Simulation summary

Experimentally, unstrained In2Ge2O7 (C2/m) has a volume of 12.73 Å³/atom (300 K, diffraction). GAM predicts that thortveitite-type In2Ge2O7 (space group C2/m) (+1% biaxial strain in the (001) plane) has a volume of 13.7 Å³/atom.

LDA gives CaZn2Ga2 (space group #69) a density of states within about 0.4 eV of the Fermi level of 0.335 states/eV per atom.

TM predicts that WRuCu2 (space group #38) (remark: doubtful: it includes the strain energy of another functional's geometry) has a formation energy of 0.23 eV/atom.

PBEsol gives Pb2SnSe3 (space group #11) a mean distance from the Se site to its 6 nearest neighbours of 3.026 Å.